PET-OMat-S (machine-learned potential) predicts that Zn₃Fe₃Ru₂OsTa₃ (space group Imm2) has an atomic volume of 14 Å^3/atom. LDA predicts that ordered In₀.₇₅Al₀.₂₅P₀.₂₅As₀.₇₅ (space group Pmm2) (remark: without LO-TO splitting) has a highest phonon wavenumber at q = 0 (without LO–TO splitting) of 382 cm^-1. HSE06 predicts that GaZnBa (space group P-6m2) (remark: without LO-TO splitting) has a highest phonon wavenumber at q = 0 (without LO–TO splitting) of 163 cm^-1. MS2 predicts that CuAu-type IrNb has an electronic density of states near the Fermi level (within about 0.2 eV) of 0.781 states/eV per atom and an avg. Fermi velocity vF of 6.332 10⁵ m/s. PET-OMAD-S (machine-learned potential) gives Ge₈Si₇C (space group R3m) a Voigt–Reuss–Hill shear modulus of 46.31 GPa, a Young's modulus (Voigt–Reuss–Hill average) of 116.7 GPa, a c11 of 145.3 GPa, a c12 of 49.80 GPa, a c13 of 42.94 GPa and a c33 of 169.4 GPa. r2SCAN+rVV10 gives Ni₄PtMn (space group Cmmm) (+0.75% uniaxial strain along [100]) a net spin moment of 1.2 μB per atom. LDA predicts that Ga₂ZnPtBa (space group I-4m2) has a formation energy from the elements of -0.5 eV per atom. PBEsol predicts that ordered RbLiCdSe₁.₅S₀.₅ (space group C2) has an ε(0) of 11. PBEsol gives CePdSb (space group P63/mmc) a K0 of 85 GPa. r2SCAN predicts that InTi₅ (space group P-62m) (-0.5% biaxial strain in the (0001) plane) (remark: without LO-TO splitting) has a highest phonon wavenumber at q = 0 (without LO–TO splitting) of 262 cm^-1. HSE06 gives Ga2Se3 (space group I41md) an atomic volume of 28 Å^3/atom. In the lab, Ga2Se3 (Cc) shows a volume of 24.56 Å³/atom (diffraction). HSE06 gives NbTiGe₄ (space group F222) an atomic volume of 16 Å^3/atom. PBEsol predicts that TaZrC (space group R3m) has a formation energy from the elements of -0.6 eV per atom. HSE12 predicts that RuTi₂ (space group P4/mmm) has a computed electronic band gap of 0.0 eV. r2SCAN predicts that ordered Pb₂AsCl₀.₅Br₀.₅ (space group P2/m) (remark: without LO-TO splitting) has a highest phonon wavenumber at q = 0 (without LO–TO splitting) of 165 cm^-1. PET-MAD-S 1.6 (machine-learned potential) predicts that Al₂NaS₃I (space group Cm) (remark: without LO-TO splitting) has a highest phonon wavenumber at q = 0 (without LO–TO splitting) of 485 cm^-1. HSE06 predicts that VTa₃C₄ (space group Pm-3m) has an electronic density of states near the Fermi level (within about 0.4 eV) of 0.354 states/eV per atom, a highest zone-center phonon frequency of the computed cell of 672.7 cm^-1 and an energy relative to the composition-weighted average of TaC and VC in their Fm-3m forms of 47.16 meV per atom. MACE-MPA-0 (machine-learned potential) gives ordered BaHf₀.₅Zr₀.₅P₂ (space group P2/m) a lowest zone-center optical phonon frequency (negative if imaginary) of 66.88 cm^-1. PBEsol predicts that W₃TaCN₃ (space group Pmm2) has an atomic volume of 10 Å^3/atom. DD-RSH-CAM gives LiAlO2 (space group R-3m) a computed electronic band gap of 7.7 eV. PET-OMAD-S (machine-learned potential) predicts that tetragonal zircon bismuth vanadate (space group I4₁/amd) has an isotropic average of the lattice thermal conductivity tensor at 300 K of 2.186 W m⁻¹ K⁻¹, a phonon thermal conductivity perpendicular to the c-axis at 300 K of 1.650 W m⁻¹ K⁻¹, a c-axis component of the lattice thermal conductivity tensor at 300 K of 3.258 W m⁻¹ K⁻¹ and a direction-averaged lattice contribution to the thermal conductivity at 300 K with every element isotopically pure of 2.187 W m⁻¹ K⁻¹. As measured, BiVO4 (C2/c) has a thermal conductivity of 1.74 W/(m K) (polycrystal, 96% dense, 295 K, laser flash diffusivity with DSC heat capacity). PBEsol predicts that LaN (lanthanum nitride) (space group P6₃/mmc) has an atomic volume of 21 Å^3/atom. Measurements on LaN (Fm-3m) find a volume of 18.62 Å³/atom (diffraction). vdW-DF2 gives CdScLaZn (space group F-43m) (remark: doubtful: it includes the strain energy of another functional's geometry) a formation energy from the elements of -0.3 eV per atom. r2SCAN gives Al₂La₄O (space group I4/mmm) (on the lattice of La4Ga2O) an electronic density of states near the Fermi level (within about 0.2 eV) of 0.716 states/eV per atom. SG4 predicts that Cu₄Ag₅ (space group I4/mmm) has a formation energy from the elements of 0.1 eV per atom. LDA predicts that CGe (space group Pmm2) (remark: doubtful) has an electronic density of states near the Fermi level (within about 0.2 eV) of 0.103 states/eV per atom. PBEsol predicts that Pd₂Ta₅ (space group I4/mmm) (+0.8% biaxial strain in the (001) plane) (remark: without LO-TO splitting) has a highest phonon wavenumber at q = 0 (without LO–TO splitting) of 188 cm^-1. r2SCAN predicts that Nb₃W₅ (space group P-4m2) (on the lattice of W5Mo3) (remark: doubtful) has an electronic density of states near the Fermi level (within about 0.2 eV) of 0.721 states/eV per atom. r2SCAN predicts that ZrTe₂ (zirconium ditelluride) (space group C2/m) has an electronic density of states near the Fermi level (within about 0.2 eV) of 0.130 states/eV per atom, a Voigt–Reuss–Hill shear modulus of 25.52 GPa, a Young's modulus (Voigt–Reuss–Hill average) of 61.29 GPa, a Poisson's ratio νH in the Hill approximation of 0.201, a polycrystalline longitudinal elastic wave velocity vl of 3.371 km s⁻¹ and a transverse acoustic velocity vT in polycrystalline form of 2.062 km s⁻¹. r2SCAN predicts that PtB (platinum monoboride) (space group P-3m1) has an atomic volume of 12 Å^3/atom. When PtB (P63/mmc) is measured, the volume is 9.91 Å³/atom (diffraction). r2SCAN+D4 predicts that AgCd2AlS4 (space group I-42m) has an electron effective mass m* of 0.21 mₑ. PET-OMAD-S (machine-learned potential) predicts that GaYH₆ (space group R-3m) (+1% biaxial strain in the (0001) plane) has a lowest zone-center optical phonon frequency (negative if imaginary) of -130.7 cm^-1.